Calculated properties

Compound, Space group, System, Functional, Remark, Result, lab value
TiMnSb, P63/mmc, "(11-20) surface, 9.0 Å film", DFT-PBEsol, doubtful, calculated band gap 0.00 eV, -
tetragonal HfZrAg, I4mm, "(110) facet, thickness t = 9.0 Å", hybrid DFT (HSE06), -, average DOS within approximately ±0.2 eV of the Fermi level 0.960 states/eV per atom, -
orthorhombic MnB, Cmcm, "(100) facet, thickness t = 8.7 Å", DFT-PBEsol, -, work function φ 4.60 eV, -
Pd4Au, Immm, "(001) surface, 13.9 Å film", hybrid DFT (HSE06), -, average DOS within approximately ±0.2 eV of the Fermi level 0.962 states/eV per atom, -
Ti2InN MAX phase, -, "palladium-on-indium substitution (Pd_In), sublattice concentration 1/8", hybrid DFT (HSE06), -, substitution energy -0.87 eV, -
SnZrCl6, R-3, "Ag substituting for Sn, 1 in 4", hybrid DFT (HSE06), -, calculated max. energy gap near E_F 2.716 eV; calculated occupied-unoccupied gap 0.000 eV, -
tetragonal Y5Bi4S, I4/m, -, hybrid DFT (HSE06), -, average DOS within approximately ±0.4 eV of the Fermi level 0.221 states/eV per atom, -
tetragonal CaRh2Si2, I4/mmm, "gallium-on-silicon substitution (Ga_Si), sublattice concentration 1/10", PET-MAD-S 1.6 (machine-learned potential), -, substitution energy 0.50 eV, -
trigonal K2BaTa3O9, P-3m1, "neutral potassium-site vacancy (V_K), simulation box of 30 atoms", hybrid DFT (HSE06), -, average DOS within approximately ±0.4 eV of the Fermi level 0.118 states/eV per atom, -
monoclinic ordered PbS0.75Te0.25, Cm, "neutral sulfur-site vacancy (V_S) (4-fold site), relative to the pure elements, supercell of 32 atoms", DFT (LDA), doubtful: it includes the strain energy of another functional's geometry, formation energy E_f 2.40 eV, -
tetragonal HfVTa2Ge2, I4mm, -, DFT (r2SCAN), -, cell volume per atom 17.3 A^3/atom, -
cubic Ag4SnBi, F-43m, "antimony-on-bismuth substitution (Sb_Bi), sublattice concentration 1/4", DFT (r2SCAN), -, average DOS within approximately ±0.4 eV of the Fermi level 0.325 states/eV per atom, -
cubic CuBC4N4, P-43m, "aluminum-on-copper substitution (Al_Cu), sublattice concentration 1/4", PBEsol+D3(BJ), -, net spin magnetic moment per cell 1.999 Bohr magnetons; highest spin moment of any atom 0.137 Bohr magnetons, -
tetragonal MgV2O4, I41/amd, -, DFT-PBEsol, not the ground state, average DOS within approximately ±0.4 eV of the Fermi level 0.649 states/eV per atom; spin polarization near the Fermi level 72.25 %; highest spin moment of any atom 1.495 Bohr magnetons, "ordered moment 0.7 μB (for V, neutron diffraction)"
monoclinic TaW3S7Se, Cm, "neutral sulfur interstitial (S_i), relative to the pure elements, supercell of 24 atoms", DFT (r2SCAN), doubtful: it includes the strain energy of another functional's geometry, formation energy E_f 2.88 eV, -
4H-CdBr2, -, "2D sheet, number of layers: 4", HSE06+D3, doubtful: two programs disagree under rVV10, hole eff. mass (directional harmonic avg.) 1.780 m_0, -